Computed values

We ran hybrid DFT (HSE06) on chalcopyrite CaGeN2 and found that its calculated direct gap E_g^dir is 4.04 eV and its calculated band gap with SOC is 4.04 eV.
We ran hybrid DFT (HSE06) on rhombohedral LaGaO3 [R-3c] and found that its calculated direct gap E_g^dir is 5.60 eV and its calculated band gap with SOC is 5.47 eV. When LaGaO3 (Pnma) is measured, the band gap is 4.4 eV. When LaGaO3 (orthorhombic perovskite, Pnma) is measured, the band gap is 4.4 eV.
We ran hybrid DFT (HSE06) on CuCdGaS3 [Cc] and found that its calculated direct gap E_g^dir is 1.66 eV.
We ran hybrid DFT (HSE06) on CuCdAlTe3 [C2221] and found that its calculated direct gap E_g^dir is 1.89 eV, its theoretical density is 5.39 g/cm3 and its decomposition energy ΔE_d (compound minus competing phases) is 14 meV per atom.
We ran r2SCANh on Al2SiSe [I-42d] and found that its calculated direct gap E_g^dir is 2.10 eV, its calculated band gap with SOC is 1.88 eV, its theoretical density is 2.87 g/cm3 and its decomposition energy ΔE_d (compound minus competing phases) is 68 meV per atom.
When Be2Sn2As3P [C2] is calculated with hybrid DFT (HSE06), the calculated direct gap E_g^dir is 1.51 eV.
When SrAl2O4 [Pnma] is calculated with hybrid DFT (HSE06), the calculated direct gap E_g^dir is 6.27 eV, the calculated band gap with SOC is 6.27 eV, the theoretical density is 4.83 g/cm3 and the decomposition energy ΔE_d (compound minus competing phases) is 182 meV per atom. Experimentally, SrAl2O4 (P21) has a band gap of 6.5 eV and an optical gap of 6.5 eV (onset of fundamental absorption in VUV spectra).
When Rb2KRhCl6 [P-3m1] is calculated with HSEsol, the calculated direct gap E_g^dir is 3.62 eV, the theoretical density is 2.71 g/cm3 and the decomposition energy ΔE_d (compound minus competing phases) is 4 meV per atom.
We ran r2SCAN+rVV10 on Au(SeO3)Cl [P-1] and found that its calculated direct gap E_g^dir is 1.81 eV.
When Ag2HgGeSe3S [Cm] is calculated with hybrid DFT (HSE06), the calculated direct gap E_g^dir is 0.83 eV and the calculated band gap with SOC is 0.80 eV.
We ran hybrid DFT (HSE06) on SrZn2As2 [P-3m1] and found that its calculated direct gap E_g^dir is 1.14 eV and its calculated band gap with SOC is 1.03 eV.
When Tb2CuGe4O12 [P-1] is calculated with hybrid DFT (HSE06) (remark: 4f levels left out), the calculated direct gap E_g^dir is 4.46 eV and the calculated band gap with SOC is 4.40 eV.